Computed values

LDA run on orthorhombic perovskite LaScO3 finished: V/N = 12.8 Å3/atom [observed: volume 13.31 Å³/atom (diffraction)]
PBE run on Ti2AlC MAX phase finished: wavenumber of the lowest-lying optical phonon at the Brillouin zone centre (negative if imaginary) = 95.52 cm^-1
PET-OMat-S (machine-learned potential) run on tetragonal SnGeSi6 [#111], +2.25% uniaxial strain along [110] finished: wavenumber of the lowest-lying optical phonon at the Brillouin zone centre (negative if imaginary) = 83.22 cm^-1
HSE06@PBE run on orthorhombic Pb2BiTaO6 [#38], +2.4% biaxial strain in the (001) plane, other dimensions held finished: calculated smallest direct gap = 3.111 eV
MACE-MPA-0 (machine-learned potential) run on orthorhombic RuNbO4 [#65] finished: G_VRH = 58.81 GPa, VRH Young's modulus = 160.9 GPa
PET-OMAD-S+D3(BJ) (machine-learned potential) run on tetragonal HfWO5 [#107] finished: wavenumber of the lowest-lying optical phonon at the Brillouin zone centre (negative if imaginary) = -175.2 cm^-1
PBE run on tetragonal Zr2In3Al3 [#115], +1.5% uniaxial strain along [001] finished: N(E) within ~0.2 eV of E_F = 0.531 states/eV per atom, E_strain = 0.701 meV atom⁻¹, axial stress under uniaxial loading (tensile positive) = 0.805 GPa
r2SCAN+rVV10 run on hexagonal Ag3Ni3Sn2 [#187] finished: N(E) within ~0.2 eV of E_F = 0.585 states/eV per atom
PBE run on HfNbO4 [P-4m2], -1% uniaxial strain along [001] finished: N(E) within ~0.2 eV of E_F = 0.648 states/eV per atom
WC run on orthorhombic TiMoCoAl [#47], +3% biaxial strain in the (010) plane, other dimensions held finished: calculated VBM–CBM gap = 0.00 eV
PBE run on hexagonal Cd3B2Pb3C2 [#187], at 4 GPa finished: N(E) within ~0.2 eV of E_F = 0.380 states/eV per atom
PBEsol run on orthorhombic GaAl2As3 [#44], at 3 GPa finished: wavenumber of the lowest-lying optical phonon at the Brillouin zone centre (negative if imaginary) = 77.90 cm^-1, one-third of the trace of the high-frequency dielectric tensor = 10.39, long-wavelength refractive index n_∞ averaged over polarisation directions = 3.224
r2SCAN run on PbCdS2 [I4/mcm], at 3 GPa finished: V/N = 21.7 Å3/atom
r2SCAN run on Cu2SeTe, ultrathin sheet finished: N(E) within ~0.2 eV of E_F = 0.530 states/eV per atom
PBEsol run on pyrargyrite (Ag3SbS3) [R3c], at 1.5 GPa finished: direction-averaged hole mass m_h (harmonic mean) = 0.450 m_e
PBEsol run on rhombohedral Zn2GaAl3O8 [#166] finished: E_f = -2.49 eV per atom
PBEsol run on CrTiNbN3 [P-3m1] finished: N(E) within ~0.4 eV of E_F = 0.462 states/eV per atom, spin polarization near E_F = 1.65 %, largest local spin magnetic moment μ_spin = 2.058 Bohr magnetons
PBEsol run on trigonal Zn6SeTe5 [#156], +2% uniaxial strain along [1-100], other dimensions held finished: calculated smallest direct gap = 0.610 eV
PET-MAD-S 1.6 (machine-learned potential) run on tetragonal SnSi9 [#119], -0.5% uniaxial strain along [001] (remark: without LO-TO splitting) finished: maximum zone-center phonon frequency (no LO-TO splitting) = 498 cm^-1
r2SCAN run on monoclinic MgZnSi2O6 [#15] finished: calculated smallest direct gap = 4.868 eV
GW (G0W0@PBE) run on tetragonal PbSnO3 [#99] finished: calculated VBM–CBM gap = 2.49 eV [observed: PbSnO3 (Fd-3m): band gap 2.8 eV (powder, UV-vis diffuse reflectance)]
PBEsol run on monoclinic La2ScFeO6 [#6] finished: magnetic moment per atom = 0.42 μB/atom
EAM (force field) run on orthorhombic CoFe [#65] finished: V/N = 11.4 Å3/atom [observed: CoFe (Pm-3m): volume 11.66 Å³/atom (diffraction)]
PBE0@PBE run on Mg2Cd4SeTe5 [Pmm2] finished: calculated smallest direct gap = 2.586 eV
MACE-MPA-0 (machine-learned potential) run on trigonal NbSiC2 [#156], +1.5% uniaxial strain along [1-100], other dimensions held finished: E_strain = 2.446 meV atom⁻¹, axial stress under uniaxial loading (tensile positive) = 4.086 GPa
LAK run on tetragonal MgLa2O4 [#139], -0.8% biaxial strain in the (001) plane (remark: doubtful) finished: direction-averaged hole mass m_h (harmonic mean) = 2.200 m_e
PBEsol run on cubic YAs [#225], on the lattice of LaAs finished: N(E) within ~0.2 eV of E_F = 0.102 states/eV per atom
MACE-MPA-0 (machine-learned potential) run on monoclinic Ti2WSi2Ge4 [#5], +0.8% uniaxial strain along [010] finished: E_strain = 0.705 meV atom⁻¹, axial stress under uniaxial loading (tensile positive) = 1.854 GPa
PBE+D3(BJ) run on CuSnO2 [P4mm] finished: incompressibility = 38 GPa
PBEsol run on tetragonal TiWSe5 [#107] finished: N(E) within ~0.2 eV of E_F = 0.620 states/eV per atom
PBEsol run on VMnZn6 [P4/mmm] (remark: doubtful) finished: magnetic moment per atom = 0.20 μB/atom
LAK run on MgCr2S4 [Fd-3m], on the lattice of CdCr2S4 finished: magnetic moment per atom = 0.86 μB/atom